Formula; Symmetry; Case; Theory; Volume [Å³/atom]; expt.
AsP₂Sc₄Te; Cmmm, no. 65; -; r2SCAN+SOC; 20.8; -
zinc-blende gallium nitride; -; +2% biaxial strain in the (110) plane; optB88-vdW; 12.1; unstrained GaN (P63mc): volume = 11.52 Å³/atom (diffraction)
La3YAs4; Cmmm; -; MACE-MPA-0 (machine-learned potential); 28.5; -
indium phosphate; I4̄, no. 82; -; DFT (PBEsol); 17.4; InPO4 (Cmcm): volume = 11.75 Å³/atom (diffraction)
La₂SnZn₂; Immm, no. 71; -; r2SCAN+rVV10+SOC; 25.2; -
AuGaTe₂; I4̄2d, no. 122; -; r2SCAN meta-GGA; 30.1; -
beta-mercury sulfide; F4̄3m, no. 216; -; HSEsol; 25.1; volume = 25.05 Å³/atom (diffraction)
GaO₂Pd; R3̄m, no. 166; -; MACE-MPA-0 (machine-learned potential); 12.0; -
CdK₂S₄Sn; I4̄, no. 82; at 0.5 GPa; r2SCAN meta-GGA; 28.2; -
Al₂BaBi₂O₇; R32, no. 155; +1.5% biaxial strain in the (0001) plane; HSE06 hybrid DFT; 18.2; -
CGa₂Hf₆; P4/mmm, no. 123; -; HSE06 hybrid DFT; 18.8; -
AgTiZn; P6̄m2, no. 187; -; DFT (PBEsol); 15.5; -
Br₄GeK₂; C2/m, no. 12; +1% biaxial strain in the (001) plane; DFT-LDA; 29.5; -
CuHfIrSc; F4̄3m, no. 216; -; mBEEF; 16.7; -
CsIO₆Pb; P312, no. 149; -; SevenNet-0 (machine-learned potential); 20.4; -
Ca₂NbO₆Sc; Fm3̄m, no. 225; -; DFT (PBEsol); 12.7; -
ordered Cs₀.₅Na₀.₅GeF₃; Pm, no. 6; -; N12; 24.0; -
LiMgNaSe₂; P3m1, no. 156; -; vdW-DF2; 24.0; -
hcp gold; P6₃/mmc, no. 194; -; r2SCAN meta-GGA; 17.6; volume = 17.77 Å³/atom (diffraction)
Zr3Cu3SiGe2; P-62m; -; DFT (PBEsol); 15.6; -
BaInPt₂; R3̄m, no. 166; -; r2SCAN meta-GGA; 25.9; -
cadmium silicon phosphide; Pna2₁, no. 33; -; DFT (PBEsol); 21.0; -
gamma-GaSe; R3m; +1% uniaxial strain along [1-100]; r2SCAN+D3(BJ); 24.7; unstrained GaSe (P63/mmc): volume = 24.13 Å³/atom (diffraction)
Cr₄TaTi; F4̄3m, no. 216; +2% biaxial strain in the (110) plane; MACE-MPA-0 (machine-learned potential); 14.0; -
AsNbSi; P4/nmm, no. 129; -; DFT (PBEsol); 15.9; volume = 16.04 Å³/atom (diffraction)
Al₆Mn₃NbV₂; Imm2, no. 44; -; MACE-MPA-0 (machine-learned potential); 13.3; -
W3Ta; Ama2; -; DFT (PBEsol); 16.4; -
HgMg₅O₆; P2/m, no. 10; -; optB88-vdW; 10.6; -
Al₂CTe; I4̄2d, no. 122; -; PET-OMAD-S (machine-learned potential); 18.5; -
ordered Ga₀.₅Al₀.₅P₀.₂₅Sb₀.₇₅; Fmm2, no. 42; -; MS2; 26.5; -
calcium zirconate; R3̄, no. 148; -; PET-OMat-S (machine-learned potential); 14.0; CaZrO3 (Pm-3m): volume = 12.99 Å³/atom (diffraction)
Be₃Mg₃S₅Te; P3m1, no. 156; -; HSE06 hybrid DFT; 19.7; -